DFT results

We ran HSEsol on Pb8 Se7 Te1 (space group C2/m) (-2% biaxial strain in the (100) plane) and found that its calculated lowest direct band-gap energy E_dir is 0.399 eV.

We ran GW (G0W0@PBE) on 4H-SiC (-1% biaxial strain in the (0001) plane) and found that its calculated lowest direct band-gap energy E_dir is 4.257 eV. Experiment gives unstrained SiC (3C, F-43m) a smallest direct gap of 6.0 eV (298 K).

When Zr3HfO8 (space group Pmm2) (+3% uniaxial strain along [001]) is calculated with HSE06@PBE, the calculated lowest direct band-gap energy E_dir is 6.333 eV.

When Al1 La1 S8 Ta2 (space group Cm) (-3% biaxial strain in the (001) plane, other dimensions held) is calculated with HSE06@PBE, the calculated lowest direct band-gap energy E_dir is 1.863 eV.

We ran HSE03 on Al1 Cu1 O4 Si1 (space group I2_12_12_1) (at 3 GPa) and found that its calculated lowest direct band-gap energy E_dir is 2.676 eV.

We ran HSE on AlIn3SbAs3 (space group R3m) and found that its calculated lowest direct band-gap energy E_dir is 0.576 eV.

We ran GGA-PBEsol on a two-dimensional crystal of Bi2 Sb4 Se3 Te6 (+4% biaxial strain in its plane) and found that its calculated lowest direct band-gap energy E_dir is 0.484 eV.

When GeSiO4 (space group Cm) (-1% biaxial strain in the (100) plane) is calculated with HSE06@PBE, the calculated lowest direct band-gap energy E_dir is 6.259 eV.

When SrHfO3 (space group Imma) is calculated with HSE, the calculated lowest direct band-gap energy E_dir is 5.633 eV. In experiments on SrHfO3 (Pnma), the band gap is 6.1 eV (film, spectroscopic ellipsometry).

When Mg2Cd3Zn3O8 (space group P3m1) (-1.2% uniaxial strain along [0001]) is calculated with PBE0@PBE, the calculated lowest direct band-gap energy E_dir is 2.396 eV.

When In1 Li1 Se1 Te1 (space group I2_12_12_1) is calculated with HSE06@PBE, the calculated lowest direct band-gap energy E_dir is 2.101 eV.

We ran revPBE on Cl1 Tl1 (space group F-43m) and found that its calculated lowest direct band-gap energy E_dir is 3.497 eV. Experiment gives Cl1 Tl1 (Pm-3m) a smallest direct gap of 3.42 eV.

We ran GGA-PBEsol on rock-salt AgCl (space group Fm-3m) (at 4 GPa) and found that its calculated lowest direct band-gap energy E_dir is 3.264 eV. Measurements on AgCl (Fm-3m) at ambient pressure find a smallest direct gap of 5.1 eV (roughly, at an unstated temperature, from the absorption edge).

We ran SCAN on O6 Se2 Ti1 Zr3 (space group Pm) (at 6 GPa) and found that its calculated lowest direct band-gap energy E_dir is 1.379 eV.

We ran GGA-PBE on In2 S3 (space group P6_1) and found that its calculated lowest direct band-gap energy E_dir is 1.757 eV. Experiment gives In2 S3 (β, I41/amd) a smallest direct gap of 2.03 eV (300 K, optical).

When GaSb3Se3Te3 (space group P3m1) is calculated with optB88-vdW, the calculated lowest direct band-gap energy E_dir is 0.311 eV.

We ran HSE06@PBE on a two-dimensional crystal of Br2 Cd1 and found that its calculated lowest direct band-gap energy E_dir is 4.401 eV.

We ran HSEsol on Bi2O2Se (space group I4/mmm) (+0.75% uniaxial strain along [001]) and found that its calculated lowest direct band-gap energy E_dir is 2.017 eV.

When double perovskite Ba2MgWO6 (space group Fm-3m) (-1.5% uniaxial strain along [001]) is calculated with PBE0@PBE, the calculated lowest direct band-gap energy E_dir is 5.351 eV.

We ran HSE06@PBE on Ge3 O8 Si1 (space group C2) (+1.6% biaxial strain in the (010) plane, other dimensions held) and found that its calculated lowest direct band-gap energy E_dir is 5.467 eV.

When Hf1 O8 Ti1 Zr2 (space group C222) (-3% biaxial strain in the (001) plane, other dimensions held) is calculated with GW (G0W0@PBE), the calculated lowest direct band-gap energy E_dir is 4.911 eV.

When HInO2 (space group Pa-3) is calculated with HSE06@PBE, the calculated lowest direct band-gap energy E_dir is 3.275 eV. In the lab, HInO2 (Pmn21) shows an optical gap of 3.7 eV (at an unstated temperature, by diffuse reflectance, on a powder).

When Hf1 O6 Zr2 (space group C2) (+2.4% uniaxial strain along [100]) is calculated with PBE0@PBE (remark: doubtful: the pseudopotential, basis or grid may have caused an error), the calculated lowest direct band-gap energy E_dir is 6.956 eV.

When YScO3 (space group Imma) is calculated with r²SCAN, the calculated lowest direct band-gap energy E_dir is 4.162 eV.